DFT (r2SCAN) predicts that Hf3ZnO (Pm-3m) has a computed band gap of 0.0 eV. derived from r2SCAN and from diffusion Monte Carlo on cohesion (with LDA's fixed nodes) gives YAP (yttrium orthoaluminate) a cohesive energy per volume by diffusion Monte Carlo of 0.677 eV/Å³. DFT (r2SCAN) predicts that PdNi3Si4 (P21/m, no. 11) has a bulk modulus of 176 GPa. HSE06 with spin-orbit coupling predicts that InMo3Te3 (P63/m) has a narrowing of HSE06's band gap by spin-orbit coupling of 0.00 eV. DFT (r2SCAN) predicts that ZrFeSi (Pnma) has a magnetic moment of 0.7 μB per atom. DFT (r2SCAN) gives Ba3SiI2 (Fddd, no. 70) a volume of 45 Å³ per atom. When Ba3SiI2 (Fddd) is measured, the volume is 43.50 Å³/atom (diffraction). DFT (r2SCAN) gives GaCa3N (Pm-3m, no. 221) a density of 2.96 g/cm³, an energy above competing phases of 49 meV/atom, a cohesive energy of 3.48 eV/atom and a states at Fermi level of 0.61 per eV per atom. r2SCAN+rVV10 gives Mg2Sn2As3P (C2) a magnetic moment of 0.0 μB per atom. DFT (r2SCAN) predicts that Co3Fe3Si2 (R3m, no. 160) has a density of 7.66 g/cm³, an energy above competing phases of -2 meV/atom, a cohesive energy of 5.07 eV/atom and a states at Fermi level of 0.18 per eV per atom. DFT (r2SCAN) predicts that the (211) surface plane of In6Ba (P4/nbm, no. 125) has a surface energy of 0.5 J/m². r2SCAN+rVV10 gives GaAg2BSe4 (I-4, no. 82) a density of 5.88 g/cm³, an energy above competing phases of 24 meV/atom and a cohesive energy of 3.63 eV/atom. hybrid DFT (HSE06) predicts that Ni4MgO8 (R-3m, no. 166) has a magnetic moment of 0.0 μB per atom. DFT-PBEsol gives Rh2NiSr2 (Cmce, no. 64) a computed band gap of 0.0 eV. hybrid DFT (HSE06) gives wurtz-stannite GaCd2AgS4 a computed least direct gap of 2.25 eV. Experiment gives it an optical gap of 2.15 eV (orthorhombic, 300 K). PBEsol+DMFT at 600 K with a fixed double counting predicts that Fe15Mn2Sc2 (R-3m, no. 166) (double counting: fixed, bands: pbesol, kelvin: 600) has a magnetic ions' share of the states at the poorer edge of the gap by DMFT, taken as 0 if there is no gap or a wide band sets it of 0.00 % and a mean lasting moment of the Mn atoms by DMFT of 3.20 μB. derived from AFQMC on cohesion (with the RPA's size correction) gives CdHgSeS (R3m, no. 160) a correlation contribution to the cohesive energy of 1.14 eV per atom.